{"compound": "Cu3ScS4", "space_group": "No. 160", "method": "r2SCAN", "volume [Å³ per atom]": 17.3}
{"compound": "ScCoBe4", "space_group": "Cmmm", "method": "r2SCAN", "volume [Å³ per atom]": 10.7}
{"compound": "ThPb", "space_group": "No. 198", "method": "r2SCAN", "volume [Å³ per atom]": 31.6, "expt.": "ThPb (I41/amd): volume 29.15 Å³/atom (diffraction)"}
{"compound": "ScTiBe4", "space_group": "No. 164", "method": "r2SCAN", "volume [Å³ per atom]": 12.0}
{"compound": "Pd2AgZn", "space_group": "No. 123", "method": "r2SCAN", "volume [Å³ per atom]": 15.0}
{"compound": "AgHg4O4F", "space_group": "No. 15", "method": "r2SCAN", "volume [Å³ per atom]": 16.3}
{"compound": "CsCo4S4I", "space_group": "No. 65", "method": "r2SCAN", "volume [Å³ per atom]": 22.6}
{"compound": "Ca2ScAsO6", "space_group": "No. 148", "method": "HSE06", "volume [Å³ per atom]": 11.2}